First-principles data

At the MACE-MPA-0 (machine-learned potential) level, tetragonal yttrium orthoniobate (ε_[001] = +0.75%, uniaxial) shows a strain energy of 0.341 meV atom⁻¹ and an axial stress under uniaxial loading (tensile positive) of 1.133 GPa.
According to DFT-r2SCAN, Ga5InP6 in P3m1 (remark: doubtful: two programs disagree under PBEsol) has a ΔH_f of -0.47 eV/atom.
According to MS-PBEl, delafossite CuAlO2 in R-3m (+2% uniaxial strain along [0001]) has a calculated smallest direct gap of 2.587 eV.
At the TPSS level, AuTa in Pmmn shows a calculated energy gap of 0.00 eV.
At the AM05 level, ScTaN2O in Pmc21 shows a m_e* of 0.72 m_0.
At the DFT-r2SCAN level, alpha-V2O5 in Pmmn (+1.5% biaxial strain in the (100) plane) shows a unit cell dimension a of 3.508 Å, a b-axis lattice constant of 11.69 Å, a unit-cell edge length c of 4.443 Å, a ρ of 3.315 g/cm3, an avg. NN distance r_NN of 1.686 Å and a shortest V nearest-neighbour distance of 1.573 Å. Experiment gives V2O5 (Pmmn) a = 11.493, b = 3.562, c = 4.369 Å (powder X-ray diffraction, on the paper's own axes). Experiment gives unstrained V2O5 (Pmmn) a density of 3367 kg/m³ (298 K).
At the MS0 level, MgHgTe2 in R3m (on the lattice of MgCdTe2) shows a calculated energy gap of 0.31 eV.
According to DFT-r2SCAN, AuCrPd4 in Pmmm has an average volume per atom of 15.3 Å³/atom.
According to PET-MAD-S 1.6 (machine-learned potential), Mg6Pd2Zn in P-3m1 (remark: without LO-TO splitting) has a maximum zone-center phonon frequency (no LO-TO splitting) of 315 1/cm.
According to HSE06+D3(BJ), Mo3S5Te3Ti in P3m1 has an average volume per atom of 19.1 Å³/atom.
According to r2SCAN+D3(BJ)-ATM, ordered HgSe0.5S0.5 in Cmmm has a ΔH_f of -0.21 eV/atom.
At the PET-OMAD-S (machine-learned potential) level, Au4Ga3Hf4In in P-43m (at 1 GPa) shows an average volume per atom of 20.1 Å³/atom.
According to DFT-r2SCAN, AgMgRbTe2 in I-4m2 has an ε(0) of 10.3.
At the r2SCANh level, FrOsF6 in R-3m (+2% biaxial strain in the (10-10) plane) shows an average volume per atom of 20.2 Å³/atom.
At the HISS level, CaMoO6Sr2 in C2/m shows an average volume per atom of 13.6 Å³/atom. Measurements on CaMoO6Sr2 (P21/c) find a volume of 13.79 Å³/atom (diffraction).
According to DFT-HSE06, NiPt2Ru3 in P4/mmm ((100) plane strained biaxially by +1.5%) (remark: without LO-TO splitting) has a maximum zone-center phonon frequency (no LO-TO splitting) of 248 1/cm.
At the DFT-r2SCAN level, Ga3InP3Sb in R3m ((0001) plane strained biaxially by -0.5%) (remark: without LO-TO splitting) shows a maximum zone-center phonon frequency (no LO-TO splitting) of 367 1/cm.
At the DFT (LDA) level, Be4CsP3 in P4/mmm shows a ΔH_f of -0.41 eV/atom.
According to DFT-r2SCAN, AlB2N3 in P63mc ((0001) plane strained biaxially by -0.5%) (remark: without LO-TO splitting) has a maximum zone-center phonon frequency (no LO-TO splitting) of 1261 1/cm.
According to DFT-PBEsol, BiLi2SbSe4 in P2/m has a calculated smallest direct gap of 0.679 eV.
According to DFT-HSE06, LaCo4Al3 in R-3m has an electronic DOS in a window of about ±0.2 eV centered on the Fermi energy of 0.490 states/eV per atom, a G_H of 37.81 GPa, a Hill Young's modulus E_H of 102.8 GPa, an elastic constant C11 of 228.0 GPa, an elastic constant C12 of 101.1 GPa and an elastic constant C13 of 73.57 GPa.
According to DFT-HSE06, C4MoNbTi6 in R3m has a ΔH_f of -0.67 eV/atom.
At the DFT-HSE06 level, CdHgSe4Zn2 in I-4 shows a ΔH_f of -0.70 eV/atom.
According to optB86b-vdW, C2TiW2 in Immm has an average volume per atom of 11.7 Å³/atom.